At the PET-MAD-S 1.6 (machine-learned potential) level, tetragonal V-Ga-Pb compound V4GaPb in P4/mmm shows an incompressibility of 138 GPa.

According to rMS-RPBEl, tetragonal nickel gallium arsenide (Ni5GaAs) in P4/mmm has a formation enthalpy of -0.3 eV/atom.

At the GGA-PBEsol level, Ba2CdN2 in I4/mmm shows a formation enthalpy of -0.4 eV/atom.

Experimentally, Al (Fm-3m) has a shear modulus of 26 GPa (typical value), a Young's modulus of 69 GPa (293 K) and a Poisson's ratio of 0.355 (298 K). At the r²SCAN level, fcc Al shows a density of states within about 0.2 eV of the Fermi energy of 0.369 states/eV per atom, a mean magnitude of the group velocity on the Fermi surface of 14.87 10⁵ m/s, a Voigt–Reuss–Hill shear modulus of 40.95 GPa, a VRH Young's modulus of 107.1 GPa, a ΔE (vs. Pm-3n phase) of -89.01 meV per atom and a νH of 0.307.

At the LAK level, WAl2 in P6422 shows a calculated bandgap of 0.0 eV.

At the r²SCAN level, rhombohedral indium vanadium oxide (In3VO7) in R3m ((0001) plane strained biaxially by +2%) shows a calculated minimum direct band gap of 3.237 eV.

At the r2SCAN+D4 level, orthorhombic C2HCl5 in Pnma (at 1.5 gigapascals) shows a calculated bandgap of 4.7 eV.

At the r²SCAN level, PtPd6Hg in P4/mmm shows a crystallographic density Dx of 13.73 g/cm³, a mean nearest-neighbor separation of 2.779 angstrom, a lattice parameter along the a axis of 3.947 angstrom, a cell length c of 8.030 angstrom and a ⟨d⟩ from the Hg site to its 12 NNs of 2.834 angstrom.

At the GLLB-SC level, trigonal cadmium mercury sulfide (Cd5Hg3S8) in P3m1 shows a hole effective mass (harmonic mean over directions) of 0.345 mₑ.

At the HSE level, CsLiZrF6 in P312 (-1.5% biaxial strain in the (0001) plane) shows a calculated minimum direct band gap of 9.190 eV, a hole effective mass (harmonic mean over directions) of 2.089 mₑ, an elastic strain energy of 1.899 meV per atom and an average in-plane stress (σxx + σyy)/2 (tensile > 0) of -0.805 GPa.

At the GGA-PBEsol level, tetragonal Y-Mn-Co compound YMn2Co2 in I4/mmm (remark: not the ground state) shows a net magnetic moment μ of 1.0 μB per atom.

According to GGA-PBEsol, Y4SnWS2 in P2/m (remark: doubtful: it relaxed to a cell whose proportions differ from the given one's by over 8%; without LO-TO splitting) has an ω_max(Γ) of 324 cm⁻¹.

At the vdW-DF-C09 level, monoclinic barium tantalum oxide (BaTaO2) in C2/m shows a density of states within about 0.2 eV of the Fermi energy of 0.719 states/eV per atom and a mean magnitude of the group velocity on the Fermi surface of 3.433 10⁵ m/s.

At the optB88-vdW level, half-Heusler YNiBi in F-43m ((001) plane strained biaxially by -2%) shows an elastic strain energy of 11.90 meV per atom and an average in-plane stress (σxx + σyy)/2 (tensile > 0) of -4.388 GPa.

According to r²SCAN, tetragonal tin silicide (SnSi3) in P-4m2 has a volume per atom of 23 Å^3/atom.

According to N12, rhombohedral Y-Ru-Co compound Y2RuCo3 in R-3m has a density of states within about 0.2 eV of the Fermi energy of 1.180 states/eV per atom, a spin polarization P close to the Fermi level of -25.30 % and a maximum spin magnetic moment on a single atom of 0.556 Bohr magnetons.

According to PBE0, orthorhombic sodium sulfide (NaS) in Cmce has a calculated minimum direct band gap of 3.816 eV.

Experimentally, unstrained Li2O (Fm-3m) has a volume of 8.18 Å³/atom (diffraction). According to HSE, anticotunnite Li2O (uniaxially strained by +1.5% along [001]) has a volume per atom of 8 Å^3/atom.

At the r²SCAN level, monoclinic Mg-Rh-Au-Zn compound Mg2RhAu3Zn10 in Cm shows a crystallographic density Dx of 9.249 g/cm³, a mean nearest-neighbor separation of 2.626 angstrom, a lattice parameter along the a axis of 10.37 angstrom, a b of 8.512 angstrom, a cell length c of 5.918 angstrom and a conventional unit cell angle β of 106.4 °.

At the GGA-PBEsol level, tetragonal Ti-Ta-Hf compound TiTa4Hf5 in P4/mmm (remark: without LO-TO splitting) shows an ω_max(Γ) of 194 cm⁻¹.

According to SevenNet-l3i5 (machine-learned potential), cubic Ta-Ni-Ga compound TaNiGa in F-43m has a Voigt–Reuss–Hill shear modulus of 20.17 GPa, a VRH Young's modulus of 58.24 GPa, a stiffness matrix element C11 of 240.5 GPa, a stiffness matrix element C12 of 137.8 GPa, a stiffness matrix element C44 of 9.51 GPa and a νH of 0.444.

According to r²SCAN, monoclinic Mg2Cd5STe6 in Cm (uniaxially strained by -1% along [010]) has a longest Cd–neighbour distance in the first coordination sphere of 2.849 angstrom and a mean transverse strain ε_trans of 0.336 %.

At the GGA-PBEsol level, tetragonal strontium vanadium oxide (Sr2VO4) in I4/mmm (at the lattice parameters of Sr2SiO4) shows a net magnetic moment μ of 0.1 μB per atom.

At the v2-sregTM level, tetragonal Ti-Mo compound Ti3Mo in I4/mmm (remark: doubtful: the average over energy may be far from the value at the Fermi level itself, and can even change the other way) shows a density of states within about 0.2 eV of the Fermi energy of 1.433 states/eV per atom.